{"formula": "NaCl-type CeS", "xc": "MS2", "remark": "in its own antiferromagnetic order", "net magnetization [μ_B/atom]": 0.0}
{"formula": "BaMn2Sb2", "sg": "I4/mmm", "xc": "r2SCAN meta-GGA", "remark": "in its own antiferromagnetic order", "net magnetization [μ_B/atom]": 0.0}
{"formula": "UN", "sg": "Fm-3m", "xc": "revPBE+D3", "net magnetization [μ_B/atom]": 0.6}
{"formula": "perovskite KCoF3", "xc": "PBE0", "remark": "in its own antiferromagnetic order", "net magnetization [μ_B/atom]": 0.0}
{"formula": "Heusler Fe2MnSi", "xc": "r2SCAN meta-GGA", "remark": "in its own antiferromagnetic order", "net magnetization [μ_B/atom]": 0.0, "experimental value": "saturation moment per atom 0.6 μB (L2_1, 5 K, bulk, prepared at 900 C)"}
{"formula": "L12 Zr3Al", "xc": "r²SCANh", "net magnetization [μ_B/atom]": 0.0}
{"formula": "TiMn2", "sg": "P63/mmc", "xc": "AM05", "net magnetization [μ_B/atom]": 0.0}
{"formula": "L10 FePt", "xc": "r2SCAN meta-GGA", "net magnetization [μ_B/atom]": 1.8, "experimental value": "net moment 1.7 μB/atom"}